According to PBEsol, NiLaO3 in P4/mbm (remark: doubtful) has a volume of 10.9 Å³/atom. When NiLaO3 (R-3c) is measured, the volume is 11.25 Å³/atom (diffraction). According to PBEsol, BiSbTe3 in C2/m has a volume of 32.2 Å³/atom. At the PBEsol level, CuLi3Br6 in R3 shows a volume of 22.2 Å³/atom. According to r2SCAN, CoFeMoGe in F-43m has a volume of 12.5 Å³/atom. At the HSE06 level, Ni4Zr2HfGe4 in Immm shows a volume of 14.8 Å³/atom. According to SevenNet-0 (machine-learned potential), SbGaCl6 in R-3 has a volume of 26.7 Å³/atom. Measurements on SbGaCl6 (P21/c) find a volume of 29.48 Å³/atom (diffraction). According to PBEsol, Zn4AuCdCa2 in Pm (remark: doubtful: it relaxed to a cell whose proportions differ from the given one's by over 8%) has a volume of 19.6 Å³/atom. At the HSE06 level, Fe6NO in R-3 shows a volume of 11.5 Å³/atom. At the r²SCAN+D3(BJ) level, AgTe2O5 in C2/c (-1.6% biaxial strain in the (001) plane) shows a volume of 14.7 Å³/atom. According to HSE06, Sn3P4 in P-43m (biaxially strained by +0.8% in the (111) plane) has a volume of 25.3 Å³/atom. At the r2SCAN level, ordered Sn0.5Ge0.5P in I-42d shows a volume of 22.7 Å³/atom. According to r²SCAN+rVV10, Li2MoTe4 in I-42m (at 3 GPa) has a volume of 28.1 Å³/atom. According to PBEsol, ZnLi2GeS4 in C2 has a volume of 19.7 Å³/atom. As measured, ZnLi2GeS4 (Pc) has a volume of 19.84 Å³/atom (296 K, diffraction). At the r²SCAN+D3(BJ) level, CH3N3O2Se in P-1 (biaxially strained by -0.8% in the (010) plane) shows a volume of 11.5 Å³/atom. At the PBEsol level, Al2Hf5N3 in R-3m shows a volume of 14.6 Å³/atom. At the HSE06 level, rubidium dichloroiodide (RbICl2) in P63/mmc shows a volume of 47.8 Å³/atom.